Simulation summary

PBE+D3(BJ) run on zinc-blende GaN(110), 4.8 Å thick film finished: ionization potential = 5.52 eV [observed: GaN (P63mc): ionisation energy = 7.5 eV (p-type; sum of electron affinity and band gap)]
PW91 run on CuAl4(010) [Immm], 7.7 Å thick film (remark: doubtful: it includes the strain energy of another functional's geometry) finished: surface energy = 0.93 J/m²
r2SCAN run on La2FeAlO6(11-20) [R-3], 11.1 Å thick film (remark: not the ground state) finished: calculated band gap = 1.38 eV
r2SCAN run on TiCrO4(100) [Pmn21], 5.8 Å thick film finished: net moment = 0.33 μB per atom
PBEsol run on α-quartz SiO2(0001), 9.2 Å thick film finished: ionization potential = 8.39 eV [observed: SiO2 (amorphous): ionisation energy = 9.4 eV]
HSE06@PBE run on WMoS4 [Pmmn], sheet, 1 layer finished: calculated band gap = 2.35 eV [observed: WMoS4 (alloy, P63/mmc): optical gap = 1.87 eV (1 layer, reflectance contrast at room temperature)]
WC run on TaNbP2 [Pc], (010) surface, 9.4 Å film finished: calculated band gap = 0.00 eV
PBE run on ZrSnTe10, atomically thin sheet finished: energy of formation = -0.21 eV per atom
PET-OMat-S (machine-learned potential) run on Ti3MoAl8 [Amm2], neutral Ti-on-Al antisite (next to 8 Al, 2 Mo and 2 Ti), 36-atom cell, from the pure elements finished: defect formation energy = 0.15 eV
PBEsol run on L10 PtPd, lead replacing platinum, doped with 6.25% lead and biaxially strained by -0.5% in the (001) plane finished: lattice constant a = 2.738 Å, lattice constant c = 3.963 Å, mean distance from the doped site to its 12 nearest neighbours = 2.797 Å, change in volume per atom = 1.169 %
r2SCAN run on MgZnO2(11-20) [R3m], 9.8 Å thick film finished: electron affinity = 3.45 eV
PBEsol run on Ta2F [Fmmm] finished: density of states within about 0.4 eV of the Fermi level = 0.663 states/eV per atom
PBE run on LiPt7 [Fm-3m], Ni substituting for Pt (next to 2 Li and 10 Pt), 1 in 28 finished: density of states within about 0.4 eV of the Fermi level = 1.048 states/eV per atom
PBEsol run on rh-In2O3(0001), 4.8 Å thick film finished: ionization potential = 5.64 eV [observed: In2O3 (Ia-3): ionisation energy = 8.15 eV]
PBEsol run on HfTiO4(100) [C2/m], 18.1 Å thick film finished: mean distance to the nearest neighbour = 1.895 Å, distance between the film's outermost nuclei = 16.42 Å, shortest distance between two atoms = 1.713 Å
PBE run on NbCo3 [P4/mmm], platinum replacing cobalt (site 1 of 2), doped with 8.33% platinum and biaxially strained by -2% in the (001) plane finished: density of states within about 0.4 eV of the Fermi level = 0.854 states/eV per atom, spin polarisation near the Fermi level = -30.02 %, net spin moment of the cell = 4.863 μB, largest spin moment on one atom = 0.605 μB
PET-OMAD-S (machine-learned potential) run on Zn7Ag [P-6m2] finished: bulk modulus = 103 GPa
PBE run on ferroelectric orthorhombic ZrO2(100), 5.3 Å thick film finished: ionization potential = 7.47 eV
rSCAN run on WMoSi4(110) [Cmme], 7.9 Å thick film finished: density of states within about 0.2 eV of the Fermi level = 0.404 states/eV per atom
PBEsol run on Ge7C [P-3m1] finished: density of states within about 0.4 eV of the Fermi level = 0.127 states/eV per atom
PBEsol run on ZrAs2S6 [P42/m] finished: mean electron mass = 0.68 electron masses
PBE+D3(BJ) run on TaS2 [R-3m], atomically thin sheet, 1-layer-thick film finished: density of states within about 0.2 eV of the Fermi level = 0.494 states/eV per atom
revPBE run on Co2FeSi [Fm-3m], neutral cobalt-site vacancy, simulation box of 32 atoms finished: net spin moment of the cell = 39.21 μB, largest spin moment on one atom = 2.640 μB
PBE run on PtPdSi2 [Pmc21] finished: bulk modulus = 162 GPa
PBE run on SiMoN2 [P3m1] finished: density of states within about 0.4 eV of the Fermi level = 0.130 states/eV per atom
PBEsol run on Ga2Al3Sb5(100) [C2], 4.8 Å thick film finished: calculated band gap = 0.00 eV
rev-vdW-DF2 run on C [R-3m], atomically thin sheet, 5-layer finished: cleavage energy = 0.41 J/m²
r2SCAN+D3(BJ) run on alpha-LiAlO2 [R-3m], Pb substituting for Al, under -0.75% of biaxial strain in the (0001) plane ({111} on the underlying cubic axes), 1 in 7 (remark: doubtful: it includes the strain energy of another functional's geometry) finished: substitution energy = 10.68 eV
PBE run on PtPdSi [I-4m2], (100) surface, 8.1 Å film finished: surface energy = 1.30 J/m²
PBE run on lonsdaleite-type Sn(0001), H-terminated 3.9 Å slab finished: surface energy relative to the bulk and H2 molecules = 0.319 J/m²
PW91 run on GaSn, slab model of the (100) surface, ~11 Å thick, outermost Sn replaced by Ge finished: calculated band gap = 0.00 eV
r2SCAN run on zinc-blende CdTe(110) [F-43m], 13.6 Å thick film finished: surface energy = 0.27 J/m²